Calculated properties

crystal; symmetry; measured; theory; calculated minimum direct energy gap [eV]
Zn2MgO3; Immm, orthorhombic; Zn2MgO3 (alloy, P63mc): band gap 3.99 eV (film, optical transmission); r2SCAN0; 5.436